B20 RuGe in P213, +1% uniaxial strain along [110] | MS2 | calculated energy gap: 0.22 eV; vs experiment: unstrained RuGe (B20 cubic, P213): band gap 0.15 eV (ceramic, electrical resistivity)
tetragonal HfZrCu2 in No. 99 | DFT-PBEsol | lowest optical phonon frequency at Γ (imaginary shown as negative): 125.7 cm^-1 | phonon-induced electrical resistivity parallel to the basal plane at room temperature: 15.17 micro-ohm cm | c-axis ρe-ph at room temperature: 20.54 micro-ohm cm | EPC constant λ: 0.352 | electronic MFP λe (T = 300 K): 6.947 nm
monoclinic In3AlGa2P6 in No. 12 | DFT-r2SCAN | vt (polycrystal): 2.648 km/s | θD from elastic constants: 333.3 K
cubic La2AuGe in No. 225 | HISS+SOC | volume per atom: 27.1 A^3/atom